DFT results

We ran GGA-PBEsol on tetragonal Ce1 O6 Sn1 Sr2 (space group P4/mmm, no. 123) and found that its theoretical density is 5.833 g cm⁻³, its mean NN distance is 2.246 Å, its lattice parameter a is 5.959 Å, its c lattice constant is 4.249 Å and its mean nearest-neighbour (NN) distance of strontium for a coordination number of 12 is 2.989 Å.
When Nb substituting for Ti (next to 2 Ag, 4 Cu and 8 Ti) in Ti2AgCu (space group P4mm) (1 in 16) is calculated with SevenNet-l3i5 (machine-learned potential), the substitution energy E$_{sub}$ is 0.4 eV.
When a neutral Si vacancy (site 3 of 3) in Ge3Si3N8 (space group Pm) (28-atom cell, from the pure elements) is calculated with GGA-PBE (remark: doubtful: it includes the strain energy of another functional's geometry), the defect formation energy is 10.7 eV.
We ran WC on the (100) surface of TiMo (space group Cmmm) (10.9 Å film) and found that its density of states N(E) averaged over approximately E$_{F}$ ± 0.2 eV is 1.243 states/eV per atom.
We ran r2SCAN+D3(BJ) on a neutral Ge-on-Cd antisite defect (GeCd) in stannite copper cadmium germanium selenide (space group I$\bar{4}$2m, no. 121) (32-atom host supercell, chemical potentials taken from the elemental phases) (remark: doubtful: it includes the strain energy of another functional's geometry) and found that its defect formation energy is 1.9 eV.
We ran GGA-PBEsol on a neutral C vacancy (VC) (next to 2 Si) in orthorhombic C4 Pb1 Si3 (space group Pmm2, no. 25) (32-atom host supercell, chemical potentials taken from the elemental phases) and found that its defect formation energy is 0.8 eV.
We ran GGA-PBE on a neutral Ge vacancy (site 2 of 2) in Ge3Si5 (space group Amm2) (32-atom cell) and found that its calculated E$_{gap}$ (HOMO-LUMO) is 0.000 eV.
We ran GGA-PBEsol on a (100)-oriented surface of orthorhombic Ge1 Si1 Ti1 (space group Fdd2, no. 43) (6.1 Å thick layer) and found that its surface energy is 2.1 J m⁻².
We ran PBEsol0 on Al substituting for Ga in CuAu-ordered Ga2SbAs (space group P-4m2) (1 in 16) and found that its calculated maximum gap around the Fermi energy is 0.944 eV and its calculated E$_{gap}$ (HOMO-LUMO) is 0.944 eV. As measured, undoped GaAs0.5Sb0.5 (alloy, F-43m) has a band gap of 0.81 eV.
When a 2D form of monoclinic In2 Se1 Te1 (space group Cm, no. 8) (layer number N = 1) is calculated with PET-MAD-S 1.6+D3(BJ) (machine-learned potential), the cleavage energy is 0.3 J m⁻².
We ran MACE-MPA-0 (machine-learned potential) on δ′-NbN (space group P63/mmc) and found that its atomic volume is 11 A^3/atom. Experiment gives it a volume of 10.55 Å³/atom (diffraction).
When substitutional Hf on the Ti site (HfTi) (site 3 of 3) in monoclinic Al5 Co4 Ti3 (space group Pm, no. 6) (site fraction 1/6) is calculated with GGA-PBEsol, the substitution energy E$_{sub}$ is 0.2 eV.
We ran PET-OMat-S (machine-learned potential) on orthorhombic Al1 N6 Sc3 Y2 (space group Pmmm, no. 47) and found that its G$_{VRH}$ is 122.5 GPa, its E$_{VRH}$ is 298.9 GPa and its max. Γ phonon freq. (computed cell) is 659.5 cm⁻¹.
We ran PBE+D3(BJ) on monoclinic Hf1 Se4 Zr1 (space group C2/m, no. 12) and found that its lattice parameter a is 13.71 Å, its lattice parameter b is 3.729 Å, its c lattice constant is 6.447 Å, its theoretical density is 6.685 g cm⁻³, its mean NN distance is 2.671 Å and its ∠(a, c) of the conventional cell is 118.0 °.
We ran MACE-MPA-0 (machine-learned potential) on tetragonal Ca2 O6 Sn1 Ti1 (space group P4/mmm, no. 123) and found that its ΔE$_{f}$ is -2.7 eV per atom.
When HfNbCN (space group R3m) is calculated with SCAN, the density of states N(E) averaged over approximately E$_{F}$ ± 0.4 eV is 0.306 states/eV per atom.
When a sheet of Sn2BiSb3Te8 (space group Pm) (2 layers) is calculated with rev-vdW-DF2, the E$_{vac}$ − E$_{CBM}$ is 4.5 eV.
When a (100)-oriented surface of orthorhombic Ge1 Ni2 Si1 (space group Pmn2$_{1}$, no. 31) (5.1 Å thick layer) is calculated with RPBE (remark: doubtful: it includes the strain energy of another functional's geometry), the surface energy is 1.4 J m⁻².
When a 2D form of monoclinic Mo1 Re1 S4 (space group C2/m, no. 12) (layer number N = 1) is calculated with PET-OMAD-S (machine-learned potential) (remark: doubtful: it includes the strain energy of another functional's geometry), the ΔE$_{f}$ is -0.7 eV per atom.
When orthorhombic O6 Pb1 Sr1 Ti1 Zr1 (space group Pmm2, no. 25) is calculated with GGA-PBEsol (remark: doubtful: the cell and its end members may not have kept one structure), the mixing enthalpy with respect to P4mm Pb$_{2}$ZrTiO$_{6}$ and P4mm Sr$_{2}$ZrTiO$_{6}$ is 1.975 meV/atom.
We ran MACE-MPA-0 (machine-learned potential) on orthorhombic S1 Se1 Zn2 (space group Pmc2$_{1}$, no. 26) and found that its ΔE$_{f}$ is -0.8 eV per atom.
When substitutional Cd on the Tl site (CdTl) in rhombohedral In1 Tl1 (space group R$\bar{3}$m, no. 166) (Cd doping level: 12.5%) is calculated with GGA-PBE, the density of states N(E) averaged over approximately E$_{F}$ ± 0.4 eV is 0.490 states/eV per atom.
When a sheet of SnSSe (space group C2/m) (2 layers) is calculated with LDA+SOC, the calculated energy band gap is 0.7 eV. In the lab, SnSSe (alloy, P-3m1) shows a band gap of 1.59 eV (nanostructure, diffuse reflectance).
We ran GGA-PBE on trigonal caesium bismuth bromide and found that its theoretical density is 4.323 g cm⁻³, its mean NN distance is 3.096 Å, its lattice parameter a is 8.206 Å, its c lattice constant is 10.12 Å and its mean nearest-neighbour (NN) distance of bismuth for a coordination number of 6 is 2.892 Å. Measurements on Cs3Bi2Br9 (P-3m1) find a density of 4.65 g/cm³ and a = 7.967, c = 9.842 Å (layered vacancy-ordered perovskite, 300 K, powder XRD).